Task: estimate the PET-MAD-S 1.6 (machine-learned potential) result for cubic Laves phase MgZn$_2$.
Answer: atomic volume 16.0 A^3/atom
Measurements on MgZn2 (P63/mmc) find a volume of 16.23 Å³/atom (diffraction).

Q: What does PET-MAD-S 1.6 (machine-learned potential) give for In$_2$Ga$_2$P$_2$BiSb [P3m1] (m/n superlattice, m = 1, n = 1)?
A: The atomic volume is 28.0 A^3/atom.

Task: estimate the GGA-PBEsol result for Mn$_2$SbAs [P$\bar{3}$m1] (m/n superlattice, m = 2, n = 2).
Answer: atomic volume 16.7 A^3/atom

Q: What does GGA-PBE give for MnP-type PdGe [Pnma]?
A: The atomic volume is 16.6 A^3/atom.
Measurements on it find a volume of 15.75 Å³/atom (diffraction).

Q: What does GGA-PBE give for Ti$_2$TaNbMo$_4$ [P2/m] (m/n superlattice, m = 1, n = 1)?
A: The atomic volume is 16.4 A^3/atom.

Task: estimate the GGA-PBE result for TiMoSiGe [P$\bar{6}$m2] (m/n superlattice, m = 2, n = 2).
Answer: atomic volume 15.6 A^3/atom

Task: estimate the WC result for CuAuAgIn [P4/mmm] (m/n superlattice, m = 1, n = 1).
Answer: atomic volume 16.7 A^3/atom

Q: What does PBE+D3(BJ) give for In$_2$AlGaSSe$_3$ [P3m1] (m/n superlattice, m = 1, n = 1)?
A: The atomic volume is 26.0 A^3/atom.

Q: What does GGA-PBE give for FeCoNi [Pmm2] (1 + 1 superlattice)?
A: The atomic volume is 11.1 A^3/atom.

Q: What does r²SCAN give for MgGeAsP [I2$_1$2$_1$2$_1$] (m/n superlattice, m = 1, n = 1)?
A: The atomic volume is 23.3 A^3/atom.

Q: What does GGA-PBEsol give for HfTiSi$_2$O$_8$ [Cmmm] (m/n superlattice, m = 1, n = 1)?
A: The atomic volume is 9.6 A^3/atom.

Task: estimate the GGA-PBEsol result for MgCdHgTe$_3$ [Imm2].
Answer: atomic volume 34.1 A^3/atom

Q: What does SevenNet-0 (machine-learned potential) give for YBiO$_2$Cl$_2$ [P4mm] (m/n superlattice, m = 1, n = 1)?
A: The atomic volume is 18.2 A^3/atom.

Task: estimate the Tersoff (force field) result for SiGe [Pmma] (m/n superlattice, m = 2, n = 2).
Answer: atomic volume 21.3 A^3/atom

Task: estimate the GGA-PBEsol result for In$_2$GaP$_3$ [P3m1].
Answer: atomic volume 23.6 A^3/atom

Task: estimate the GGA-PBE result for Zr2CN [C2/m].
Answer: atomic volume 12.6 A^3/atom